First-principles data

## Cs2Te3 [Cmc21]
r²SCAN, of the electrons alone, at long wavelengths results
birefringence: 1.214
refractive index: 2.736

## tetragonal Cs2LiS4Sb [I-42m]
r²SCAN, of the electrons alone, at long wavelengths results
birefringence: 0.054
refractive index: 1.982

## KNa4I4Cl [I4/m]
r²SCAN, of the electrons alone, at long wavelengths results
birefringence: 0.006
refractive index: 1.730

## rhombohedral FrLaO2 [R3m]
HSE06, of the electrons alone, at long wavelengths results
birefringence: 0.051
refractive index: 1.958

## α-SnS [Pnma]
r²SCAN, of the electrons alone, at long wavelengths results
birefringence: 0.107
refractive index: 3.570
measured: SnS (Pnma): refractive index 3.6 (single crystal, doped, infrared reflectivity)

## hexagonal Br6CaPb2 [P-62m]
r²SCAN, of the electrons alone results
birefringence: 0.101
refractive index: 2.367

## K2Se5 [Cmcm]
r²SCAN, of the electrons alone, at long wavelengths results
birefringence: 0.356
refractive index: 2.889

## monoclinic B6O10Sr [Cm]
r²SCAN, of the electrons alone, at long wavelengths results
birefringence: 0.105
refractive index: 1.443

## orthorhombic FSeY [Cmcm]
r²SCAN, of the electrons alone results
birefringence: 0.391
refractive index: 2.277

## cubic Ga4S4Si [Pa-3]
r²SCAN, of the electrons alone, at long wavelengths results
birefringence: 0.000
refractive index: 2.707

## tetragonal CsO10Pb2Ta3 [P4/mmm]
HSE06, of the electrons alone, at long wavelengths results
birefringence: 0.142
refractive index: 2.097

## trigonal AgAs2CdLa [P3m1]
r²SCAN, of the electrons alone, at long wavelengths results
birefringence: 0.079
refractive index: 3.840

## monoclinic BiBrCaO2 [P21/m]
HSE06, of the electrons alone, at long wavelengths results
birefringence: 0.124
refractive index: 1.950